revTPSS predicts that Al2GaN3 (space group I4/mmm, #139) has a harmonic mean of the directional hole effective masses of 0.726 m₀.

PET-OMat-S (machine-learned potential) predicts that alpha-calcium fluoride (biaxial ε∥ = -1%, (111) plane) has a volume per atom of 13.9 Å³/atom. As measured, unstrained CaF2 (Fm-3m) has a volume of 13.59 Å³/atom (diffraction).

DFT (LDA) gives CoRuSi2 (space group P4/mmm, #123) a DOS near EF (about ±0.2 eV) of 0.444 states/eV per atom, an average vF of 3.950 10⁵ m/s, a modulus of rigidity (Hill average) of 90.24 GPa, an aggregate Young's modulus Y (VRH) of 243.2 GPa, an elastic modulus C11 of 404.6 GPa and an elastic modulus C12 of 213.9 GPa.

DFT (LDA) predicts that TaW2 (space group I4/mmm) has a formation enthalpy of -0.12 eV atom⁻¹.